As measured, unstrained SiC (P3m1) has a volume of 10.33 Å³/atom (diffraction). When 36H-SiC in P3m1 (-2.25% biaxial strain in the (0001) plane) is calculated with CHGNet 0.3.0 (machine-learned potential), the atomic volume is 10.2 Å^3/atom.

When C4H5NO4S (P-1) is measured, the volume is 10.29 Å³/atom (150 K, diffraction). When C4H5NO4S in #2 is calculated with LDA, the atomic volume is 9.1 Å^3/atom.